Simulation summary

* orthorhombic BaGeSe3 in Cmc21: HSE06 computed direct gap Eg^dir 1.96 eV
* trigonal NaLiZnSe2 in P3m1: HSE06 computed direct gap Eg^dir 2.18 eV, density 3.97 g/cm3, formation energy ΔEcp relative to the most competing phases -13 meV per atom
* monoclinic Hg2SbF7 in C2/m: HSE06 computed direct gap Eg^dir 3.99 eV
* monoclinic NaY(IO3)4 in Cc: HSE06 computed direct gap Eg^dir 4.64 eV
* PbO in P4/nmm: HSE06 computed direct gap Eg^dir 2.82 eV, density 8.32 g/cm3, formation energy ΔEcp relative to the most competing phases -172 meV per atom; vs measured: smallest direct gap = 2.84 eV (300 K, optical absorption), density = 9.355 g/cm³ (tetragonal)
* monoclinic Nb2O5 in C2: HSE06 computed direct gap Eg^dir 3.90 eV; vs measured: Nb2O5 (orthorhombic, Pbam): band gap = 3.5 eV
* CaZnAsH in R-3m: r2SCAN computed direct gap Eg^dir 2.22 eV
* Rb2HfF6 in P-3m1: HSE06 computed direct gap Eg^dir 9.66 eV
* NaBH4 in P42/nmc: HSE06 computed direct gap Eg^dir 7.67 eV
* CaB2O4(I): HSE06 computed direct gap Eg^dir 7.38 eV
* monoclinic AgAuCl2 in C2/m: HSE06 computed direct gap Eg^dir 2.85 eV
* cubic Cs6Te2ClF in Fm-3m: HSE06 computed direct gap Eg^dir 2.70 eV